DFT results

orthorhombic La2AuAg3 (Pmm2, No. 25), at 4 GPa by PET-OMat-S (machine-learned potential) -> volume 23 Å³ per atom
ZrNbCB (P4/mmm) by MACE-MPA-0 (machine-learned potential) -> shear modulus (Hill average) 156.6 GPa, Young's modulus (Hill average) 387.5 GPa, elastic constant C11 429.4 GPa, elastic constant C12 168.9 GPa, elastic constant C13 115.9 GPa, elastic constant C33 553.9 GPa
monoclinic Pd3CuAg2O6 (P2/m, No. 10) by HSE06 -> elastic Debye temperature 287.2 K
tetragonal TiRh2Al3 (P4/mmm, No. 123) by rSCAN -> formation energy -0.9 eV per atom
Na2HgSiS4 (I-42m), -4.5% uniaxial strain along [110] by PBEsol (remark: without LO-TO splitting) -> highest zone-center phonon 543 cm⁻¹
monoclinic Cs2Cd2SSe2 (C2/m, No. 12), -2% biaxial strain in the (100) plane by r²SCAN -> calculated band gap 1.9 eV
trigonal CuPd2In3 (P-3m1, No. 164) by r2SCAN+rVV10 -> density of states within about 0.2 eV of the Fermi level 0.229 states/eV per atom
BaSrPt2As2 (P-3m1) by optB88-vdW -> formation energy -1.1 eV per atom
Zn2SnGeN4 (Pc) by WC (remark: doubtful: it includes the strain energy of another functional's geometry) -> energy of mixing from ZnGeN2 and ZnSnN2 in the Pna21 structure 3.489 meV/atom
cubic NbPtCu4 (F-43m, No. 216), +0.8% biaxial strain in the (110) plane by r²SCAN -> density 11.57 g/cm³, mean distance to the nearest neighbour 2.519 Å, shortest distance from Pt to its first shell of neighbours 2.793 Å, longest distance from Pt to its first shell of neighbours 2.954 Å, strain normal to the (110) plane -0.682 %
K5AuO2S (P4/mmm) by HSE06 -> formation energy -1.1 eV per atom
tetragonal Ti8Mo2NiPd (I4/mmm, No. 139) by LDA (remark: doubtful: it includes the strain energy of another functional's geometry) -> formation energy -0.2 eV per atom
tetragonal BaGaAlSe4 (P4/nbm, No. 125), +1.5% biaxial strain in the (001) plane by r2SCAN+D3(BJ)-ATM+SOC -> volume 29 Å³ per atom
rhombohedral Ca4SiGe (R-3m, No. 166) by PBEsol -> formation energy -0.5 eV per atom
Sr2CuInO3S (P4/nmm) by SevenNet-0 (machine-learned potential) -> lowest optical phonon at the zone centre (negative if imaginary) -70.05 cm⁻¹
rhombohedral AlSiP (R3m, No. 160) by revTPSS -> calculated smallest direct gap 1.990 eV
LiO (P-6m2), +4.5% shear strain between [0001] and [11-20] by PBEsol (remark: without LO-TO splitting) -> highest zone-center phonon 838 cm⁻¹; vs lab value: unstrained LiO (P63/mmc): highest zone-centre phonon 790 cm⁻¹ (powder, Raman)
In2GaP3 (I-4m2) by PBEsol -> volume 23 Å³ per atom
orthorhombic MgCd2HgSe4 (Amm2, No. 38) by MGGAC -> electron effective mass 0.14 electron masses
trigonal Cs3F2Br (P-3m1, No. 164), -4.5% biaxial strain in the (10-10) plane by r²SCAN -> volume 32 Å³ per atom
tetragonal Zr4PdZn (P4/mmm, No. 123) by PBEsol -> density of states within about 0.2 eV of the Fermi level 0.676 states/eV per atom, shear modulus (Hill average) 47.71 GPa, Young's modulus (Hill average) 126.4 GPa, elastic constant C11 184.8 GPa, elastic constant C12 83.88 GPa, elastic constant C13 104.2 GPa
KLiSnS2 (C2/m), at 2 GPa by HSE06 -> calculated band gap 2.5 eV
tetragonal Co4Zn (I4/m, No. 87), at 4 GPa by PBEsol -> volume 11 Å³ per atom
tetragonal W2Mo2Si5Ge3 (I4mm, No. 107) by LDA (VWN) -> density of states within about 0.4 eV of the Fermi level 0.175 states/eV per atom